First-principles data

Within r2SCAN+U, K2Mn2(SO4)3 (P212121) is found to have a maximum on-site magnetic moment of 4.29 μB, a net magnetization of 0.00 T and a lowest energy among non-FM spin configurations, referenced to FM of -2 meV per magnetic atom.
Within r2SCAN+U+rVV10, V2WBr12 (P-31m) (remark: the magnetic order is undecided) is found to have a maximum on-site magnetic moment of 1.85 μB, a net magnetization of 0.11 T and a lowest energy among non-FM spin configurations, referenced to FM of 0.0 meV per magnetic atom.
Ca3Mn2Bi2Te2 (No. 166) was studied in DFT (r2SCAN), where its maximum on-site magnetic moment equals 4.32 μB, its net magnetization equals 0.00 T and its lowest energy among non-FM spin configurations, referenced to FM equals -212 meV per magnetic atom.
Within DFT (r2SCAN), Ba2Ca2Fe4O9 (No. 123) is found to have a maximum on-site magnetic moment of 3.55 μB, a net magnetization of 0.00 T and a lowest energy among non-FM spin configurations, referenced to FM of -146 meV per magnetic atom.
BeFeF4 (No. 141) was studied in DFT (r2SCAN), where its maximum on-site magnetic moment equals 3.54 μB, its net magnetization equals 0.00 T and its lowest energy among non-FM spin configurations, referenced to FM equals -13 meV per magnetic atom.
PbBi2CuO5 (P-1) was studied in DFT (r2SCAN), where its maximum on-site magnetic moment equals 0.62 μB, its net magnetization equals 0.00 T and its lowest energy among non-FM spin configurations, referenced to FM equals -11 meV per magnetic atom.
Within DFT (r2SCAN), AgNi2Cl6 (No. 12) (remark: the magnetic order is undecided) is found to have a maximum on-site magnetic moment of 1.60 μB, a net magnetization of 0.00 T, an absolute spin polarisation at the Fermi level of 0.0 % and a lowest energy among non-FM spin configurations, referenced to FM of -4 meV per magnetic atom.
Within DFT (r2SCAN), LiCu2F6 (No. 136) is found to have a maximum on-site magnetic moment of 1.04 μB, a net magnetization of 0.00 T and a lowest energy among non-FM spin configurations, referenced to FM of -10.4 meV per magnetic atom.
KAg(CO3)F (No. 46) was studied in DFT (r2SCAN), where its maximum on-site magnetic moment equals 0.29 μB, its net magnetization equals 0.00 T and its lowest energy among non-FM spin configurations, referenced to FM equals -20 meV per magnetic atom.
Li4RuO5 (No. 87) was studied in DFT (r2SCAN), where its maximum on-site magnetic moment equals 0.92 μB, its net magnetization equals 0.00 T and its lowest energy among non-FM spin configurations, referenced to FM equals -45 meV per magnetic atom.
Within r2SCAN+rVV10, Cu2ZnO3 (No. 22) is found to have a maximum on-site magnetic moment of 0.61 μB, a net magnetization of 0.00 T and a lowest energy among non-FM spin configurations, referenced to FM of -26 meV per magnetic atom.
Within DFT (r2SCAN), LuFe2Co3 (P6/mmm) is found to have a maximum on-site magnetic moment of 2.80 μB, a net magnetization of 1.37 T, an absolute spin polarisation at the Fermi level of 51 % and a lowest energy among non-FM spin configurations, referenced to FM of 147 meV per magnetic atom.
Within DFT-PBE, TlCr5Te6Se2 (No. 12) is found to have a maximum on-site magnetic moment of 3.01 μB, a net magnetization of 0.49 T, an absolute spin polarisation at the Fermi level of 92 % and a lowest energy among non-FM spin configurations, referenced to FM of 9 meV per magnetic atom.
Cs5Co2O7 (Cmce) was studied in r2SCAN+U, where its maximum on-site magnetic moment equals 2.84 μB, its net magnetization equals 0.04 T and its lowest energy among non-FM spin configurations, referenced to FM equals -237 meV per magnetic atom.
Rb2MnCl5 (No. 129) was studied in r2SCAN+U+rVV10 (remark: the magnetic order is undecided), where its maximum on-site magnetic moment equals 3.70 μB, its net magnetization equals 0.20 T and its lowest energy among non-FM spin configurations, referenced to FM equals 0.0 meV per magnetic atom.
ScMoO3 (No. 161) was studied in DFT (r2SCAN), where its maximum on-site magnetic moment equals 1.49 μB, its net magnetization equals 0.00 T and its lowest energy among non-FM spin configurations, referenced to FM equals -149.8 meV per magnetic atom.
Ca4Cu2Mn9O24 (Cm) was studied in DFT (r2SCAN), where its maximum on-site magnetic moment equals 2.50 μB, its net magnetization equals 0.00 T and its lowest energy among non-FM spin configurations, referenced to FM equals -28.1 meV per magnetic atom.
Within r2SCAN+rVV10, KNi2S2 (No. 139) (remark: the magnetic order is undecided) is found to have a maximum on-site magnetic moment of 1.06 μB, a net magnetization of 0.36 T, an absolute spin polarisation at the Fermi level of 36 % and a lowest energy among non-FM spin configurations, referenced to FM of 1 meV per magnetic atom.
MnCoSb2 (No. 164) was studied in r2SCAN+rVV10, where its maximum on-site magnetic moment equals 3.76 μB, its net magnetization equals 0.68 T, its absolute spin polarisation at the Fermi level equals 44 % and its lowest energy among non-FM spin configurations, referenced to FM equals 50 meV per magnetic atom.
Within r2SCAN+rVV10, ReCl4 (No. 18) is found to have a maximum on-site magnetic moment of 1.59 μB, a net magnetization of 0.00 T and a lowest energy among non-FM spin configurations, referenced to FM of -50 meV per magnetic atom.
LiCrTe2 (Fd-3m) was studied in DFT (r2SCAN), where its maximum on-site magnetic moment equals 3.23 μB, its net magnetization equals 0.37 T and its lowest energy among non-FM spin configurations, referenced to FM equals 18 meV per magnetic atom. Experimentally, LiCrTe2 (P-3m1) has an ordered moment of 3.09 μB (for Cr, 1.8 K, neutron powder diffraction).
Within r2SCAN+U, RbFe2OCl5 (No. 2) is found to have a maximum on-site magnetic moment of 3.76 μB, a net magnetization of 0.00 T and a lowest energy among non-FM spin configurations, referenced to FM of -131 meV per magnetic atom.
cubic Laves phase HfFe2 was studied in DFT (r2SCAN), where its maximum on-site magnetic moment equals 2.46 μB, its net magnetization equals 0.99 T, its absolute spin polarisation at the Fermi level equals 5 % and its lowest energy among non-FM spin configurations, referenced to FM equals 116 meV per magnetic atom. As measured, it has a saturation moment per atom of 0.973 μB (MgCu2 type).
K2WTcO6 (No. 225) was studied in r2SCAN+rVV10, where its maximum on-site magnetic moment equals 1.38 μB, its net magnetization equals 0.00 T, its absolute spin polarisation at the Fermi level equals 0.0 % and its lowest energy among non-FM spin configurations, referenced to FM equals -209.6 meV per magnetic atom.